Simulation summary

We ran DFT-PBE on the neutral Mg vacancy (site 3 of 4) in ordered Mg2Ge0.5Si0.5O4 in Ima2 (28-atom cell) and found that its net magnetic moment of the simulation cell (spin only) is 2 Bohr magnetons and its largest local spin magnetic moment μ_spin is 0.433 Bohr magnetons.
When the (110) face of FePt2Ni in Pmmm (8.6 Å film) is calculated with RPBE, the N(E) within ~0.2 eV of E_F is 1.033 states/eV per atom, the spin polarization near the Fermi level is -56.40 % and the largest local spin magnetic moment μ_spin is 3.234 Bohr magnetons.
We ran DFT-PBE on the (11-20) surface of Al2CTe in R3m (11.0 Å film) and found that its average distance from each atom to its closest neighbor is 2.114 Å, its extent of the slab's atomic coordinates along the surface normal is 10.49 Å and its shortest interatomic distance is 1.863 Å.
When a thin film exposing the (100) face of HfTi2 (about 7 Å thick ({111} on the underlying cubic axes)) is calculated with DFT (LDA), the N(E) within ~0.2 eV of E_F is 1.754 states/eV per atom.
We ran DFT (r2SCAN) on ordered Sc0.5In0.25Al0.25N in Pmm2 and found that its cell volume per atom is 11.1 Å³ per atom.
When the neutral P vacancy (site 1 of 2) in ordered NbAs0.25P0.75 in C2 (32-atom cell, from the pure elements) is calculated with MACE-MPA-0 (machine-learned potential), the formation energy E_f is 3.43 eV.
When Ba2Mg3HfZrCo2 in Pm is calculated with DFT-PBE, the mass per unit volume is 5.349 g cm⁻³, the average distance from each atom to its closest neighbor is 2.828 Å, the length of lattice vector a is 8.170 Å, the lattice constant b is 3.723 Å, the length of lattice vector c is 8.270 Å and the lattice parameter β (conventional cell) is 114.9 °.
When anti-CdI2-type silver oxide is calculated with DFT-PBEsol, the N(E) within ~0.2 eV of E_F is 0.627 states/eV per atom and the mean Fermi velocity ⟨v_F⟩ is 3.877 10⁵ m/s.
When a B-for-C substitution (site 1 of 2) in ordered Sn0.25Si0.75C in R3m (under -0.5% of biaxial strain in the (111) plane (on the ordered crystal's own axes), 1 in 16) is calculated with DFT-PBE (remark: doubtful), the net magnetic moment of the simulation cell (spin only) is 0.000 Bohr magnetons and the largest local spin magnetic moment μ_spin is 0.000 Bohr magnetons.
When the (10-10) surface of NbC in P63/mmc (8.1 Å film) is calculated with DFT (r2SCAN), the WF is 3.56 eV. In experiments on NbC (Fm-3m), the work function is 3.8 eV.
When Ta3VZr4C4N4 in P3m1 is calculated with DFT-PBE (remark: doubtful: it includes the strain energy of another functional's geometry), the formation energy from the elements is -0.68 eV/atom.
When the neutral B vacancy in zircon-type BNbO4 (36-atom cell) is calculated with DFT (LDA), the mean outward relaxation of the nearest neighbours around the defect is 0.057 Å and the largest displacement of a host atom is 0.068 Å.
We ran DFT-PBEsol on Y4Bi2S3 in P-6m2 and found that its cell volume per atom is 27.2 Å³ per atom.
When a two-dimensional (2D) nanosheet of ordered HfSTe0.25Se0.75 is calculated with DFT-PBE, the electron affinity is 5.12 eV.
We ran DFT-PBEsol on an In-for-Ga substitution (site 1 of 2) in ordered Ga0.5Al0.5N in P3m1 (1 in 8) and found that its energy of substitution is 1.83 eV.
We ran DFT-PBEsol on the (110) face of TiNiSi in F-43m (9.8 Å film) (remark: doubtful: the gap is so narrow that the bands may be crossed or inverted) and found that its computed band-gap energy is 0.02 eV.
We ran RPBE on a Sb-for-Pb substitution in PbGe3 in P-4m2 (1 in 8) (remark: doubtful: it includes the strain energy of another functional's geometry) and found that its energy of substitution is -0.32 eV.
We ran DFT (r2SCAN) on an In-for-Ge substitution in GeSb2Se4 in R3m (1 in 4) (remark: doubtful: it includes the strain energy of another functional's geometry) and found that its energy of substitution is -0.69 eV.
We ran SCAN on the (110) face of ordered Sc0.5Al0.5N in P4/mmm (6.4 Å film) (remark: doubtful: it includes the strain energy of another functional's geometry) and found that its surface energy σ is 1.15 J/m².
When the (100) face of β-nickel diarsenide (11.8 Å film) is calculated with DFT-PBE, the N(E) within ~0.2 eV of E_F is 0.326 states/eV per atom.
We ran DFT (LDA) on the (010) surface of TiSiO4 in Cmmm (12.5 Å film) and found that its surface energy σ is 1.29 J/m².
We ran PBEsol+D3(BJ) on a sheet of AlGaTeSe (remark: doubtful: the cell and its end members may not have kept one structure) and found that its enthalpy of mixing from the two-dimensional end members Al2TeSe and Ga2TeSe of the same structure type is -0.803 meV/atom.
We ran DFT (r2SCAN) on a sheet of Ga2TeSe in P3m1 (1 layer) and found that its computed band-gap energy is 1.70 eV. When GaTe0.5Se0.5 (alloy, monoclinic, C2/m) is measured, the band gap is 1.8 eV (nanostructure, photoluminescence).
We ran DFT-PBEsol on the (001) surface of HfPtSi in Pnma (11.2 Å film) and found that its average distance from each atom to its closest neighbor is 2.538 Å, its extent of the slab's atomic coordinates along the surface normal is 9.849 Å and its shortest interatomic distance is 2.422 Å.